ordered SiSe₀.₇₅S₀.₂₅ (P1)
functional: rev-vdW-DF2
atomic volume: 23.7 Å³/atom

magnesium silver phosphide MgAgP (F-43m), (1 1 0) surface plane, 10.7 Å thick layer
functional: PBEsol
E_vac − EF: 4.13 eV

yttrium indium aluminum nitride YInAl₆N₈ (Pm), neutral N monovacancy (site 7 of 8), supercell size: 32 atoms, reference: pure elements
functional: optB86b-vdW
remark: doubtful: it includes the strain energy of another functional's geometry
formation energy: 5.32 eV

Ca₂Cs₄Cl₄I₃Br (Amm2)
functional: HSE06
theoretical density: 3.491 g/cm³
mean nearest-neighbour (NN) spacing: 3.135 Å
unit-cell parameter a: 7.770 Å
unit-cell edge length b: 7.771 Å
lattice constant c: 19.13 Å
mean I NN distance: 3.157 Å

CoIn₂ intermetallic (I4/mcm)
functional: MACE-MPA-0 (machine-learned potential)
atomic volume: 18.9 Å³/atom
lab value: CoIn2 (Fddd): volume 18.46 Å³/atom (diffraction)

molybdenum rhenium tin sulfide MoReSn₂S₈ (P1), In-for-Sn substitution (site 1 of 2), on 1 of 6 sublattice sites
functional: r2SCAN+rVV10
electronic DOS in a window of about ±0.4 eV centered on the Fermi energy: 0.342 states/eV per atom

Rb2AgRhCl6, (10-10) film, about 12 Å thick (on the ordered crystal's own axes), with K for the outermost Rb
functional: HISS
calculated minimum direct energy gap: 3.757 eV

LaIrGe2 (Cmcm)
functional: GAM
electronic DOS in a window of about ±0.2 eV centered on the Fermi energy: 0.590 states/eV per atom

TbAgCu₄ intermetallic (F-43m), Zn-for-Ag substitution, on 1 of 4 sublattice sites
functional: HSE06
electronic DOS in a window of about ±0.4 eV centered on the Fermi energy: 0.683 states/eV per atom
spin polarization ratio near the Fermi energy: -48.29 %
net spin magnetization integrated over the cell: 24.49 μ_B
maximum local spin moment: 6.037 μ_B

HfZrRuRh (F-43m), (110) surface, 9.1 Å film
functional: PBEsol
electronic DOS in a window of about ±0.2 eV centered on the Fermi energy: 0.577 states/eV per atom

Cu3SbSe4 (I-42m), Pt substituting for Sb, 1 in 4
functional: PET-OMat-S (machine-learned potential)
substitutional energy: 0.61 eV

Mo₂TiZrW₄S₁₆ (Amm2)
functional: r2SCAN+rVV10
atomic volume: 18.7 Å³/atom